Ir2PbB2 (I4/mmm) by r²SCAN → volume per atom 14.2 Å³ per atom
AlBi4InSe8 (P2/m), uniaxial [100] strain of -1% by CHGNet 0.3.0 (machine-learned potential) → volume per atom 27.2 Å³ per atom
NiSn2U (P4/nmm) by PET-OMat-S (machine-learned potential) (remark: not the ground state) → volume per atom 21.6 Å³ per atom
beta-AgAlO2, uniaxial [010] strain of +1% by PBEsol → volume per atom 12.7 Å³ per atom; vs experimental value: unstrained AgAlO2 (Pna21): volume 12.73 Å³/atom (diffraction)
CaCoY (Cmcm), non-spin-polarized by PBEsol → volume per atom 25.8 Å³ per atom
MgCd2Hg2S5 (R3m), at 6 GPa by PBEsol → volume per atom 22.7 Å³ per atom
Ba2Se3Sr2Te (Pmmm), (001)-plane biaxial strain: +1% by r²SCAN → volume per atom 36.3 Å³ per atom
Hg2MgS5Zn2 (C2221) by PET-OMAD-S (machine-learned potential) → volume per atom 22.2 Å³ per atom
SiZr2 (Pnma), (001)-plane biaxial strain: +2.4% by PBEsol → volume per atom 19.7 Å³ per atom; vs experimental value: unstrained SiZr2 (I4/mcm): volume 19.29 Å³/atom (diffraction)
Zn4SSeTe2 (C2/m) by r²SCAN → volume per atom 20.5 Å³ per atom
GeS3Sr (Pm-3m) by r²SCAN → volume per atom 21.9 Å³ per atom
O4ScTa (P21212) by HSE06 → volume per atom 11.7 Å³ per atom
YLuCu2Te4 (P2/m) by MACE-MPA-0+D3(BJ) (machine-learned potential) → volume per atom 26.3 Å³ per atom
C8CrTa4WZr2 (P-1), (001)-plane biaxial strain: +1.5% by r²SCAN → volume per atom 11.5 Å³ per atom
scrutinyite (O2Pb), uniaxial [001] strain of +0.8% by r²SCAN → volume per atom 13.8 Å³ per atom; vs experimental value: unstrained O2Pb (Pbcn): volume 13.49 Å³/atom (diffraction)
Cu10AlSn (P-62m) by PBEsol → volume per atom 12.4 Å³ per atom
C4Mo2TaW (P3m1) by MACE-MPA-0 (machine-learned potential) → volume per atom 10.6 Å³ per atom
Se2Ta (R3m), 6 GPa by BEEF-vdW → volume per atom 20.6 Å³ per atom; vs experimental value: Se2Ta (P63/mmc) at ambient pressure: volume 21.75 Å³/atom (diffraction)
B11 AuTi (P4/nmm), (001)-plane biaxial strain: +1% by BEEF-vdW → volume per atom 17.5 Å³ per atom; vs experimental value: unstrained AuTi (Pm-3m): volume 17.23 Å³/atom (diffraction)
Br2Xe (I4/mmm) by SevenNet-0+D3(BJ) (machine-learned potential) (remark: doubtful: it relaxed to a cell whose proportions differ from the given one's by over 8%) → volume per atom 40.2 Å³ per atom
Hf2Ta3W3 (Immm) by HISS → volume per atom 18.1 Å³ per atom
Hf3Ta5 (P4/mmm) by r²SCAN → volume per atom 19.6 Å³ per atom
N5Sc4Zr (I4/m), (100)-plane biaxial strain: +1% by r²SCAN → volume per atom 11.7 Å³ per atom
HfIn2Ru8Sc5 (P2/m) by r²SCAN → volume per atom 16.4 Å³ per atom
CaF6Ti (Fm-3m) by r²SCAN → volume per atom 17.6 Å³ per atom; vs experimental value: CaF6Ti (R-3m): volume 16.99 Å³/atom (diffraction)
chalcopyrite GeMgP2, 4.5 GPa by PBEsol → volume per atom 20.8 Å³ per atom
CoHf3PdSi4 (Cm) by HSE06 → volume per atom 15.5 Å³ per atom
LiIn5S4Se4 (P-42m), -2% uniaxial strain along [110] by PET-OMAD-S (machine-learned potential) → volume per atom 25.8 Å³ per atom
ZrNbRu2Co2 (Imm2) by PET-OMat-S (machine-learned potential) → volume per atom 14.7 Å³ per atom
Cr4Mo2V3 (P-3m1), 10 GPa by r²SCAN → volume per atom 12.4 Å³ per atom
Hf2Ti2N (Cmmm) by r²SCAN → volume per atom 16.6 Å³ per atom
Ge4NbTi2Zr3 (Amm2), (100)-plane biaxial strain: -0.8% by PET-MAD-S 1.6 (machine-learned potential) → volume per atom 17.7 Å³ per atom